At the r2SCAN level, Fe2Al5 in C2/m shows a net magnetic moment μ of 0.00 μ_B/atom.

According to r2SCAN+U, LiCrTiO4 in P4322 has a net magnetic moment μ of 0.00 μ_B/atom.

At the r2SCAN level, ZrMoAl in Cmcm shows a net magnetic moment μ of 0.00 μ_B/atom.

According to r2SCAN, TlZnAsO4 in P21 has a net magnetic moment μ of 0.00 μ_B/atom.

According to r2SCAN+rVV10, ScIrSb in F-43m has a net magnetic moment μ of 0.00 μ_B/atom.

At the r2SCAN level, Zn7Ta8VO28 in P1 (remark: the magnetic order is undecided) shows a net magnetic moment μ of 0.07 μ_B/atom.

At the r2SCAN level, CaNiPd3O8 in R-3m shows a net magnetic moment μ of 0.00 μ_B/atom.

According to r2SCAN+rVV10, Sc3AlO6 in Ia-3 has a net magnetic moment μ of 0.00 μ_B/atom.

According to r2SCAN, Cs3ScSe3 in P21/c has a net magnetic moment μ of 0.00 μ_B/atom.

At the r2SCAN+U level, Sr8Y3Cu8FeNb4O32 in Imm2 (remark: the magnetic order is undecided) shows a net magnetic moment μ of 0.09 μ_B/atom.

At the r2SCAN+rVV10 level, BaGa2I6 in R3 shows a net magnetic moment μ of 0.00 μ_B/atom.

At the r2SCAN level, EuC2 in I4/mmm shows a net magnetic moment μ of 0.00 μ_B/atom. Experimentally, it has a saturation moment per atom of 2.333 μB (magnetization).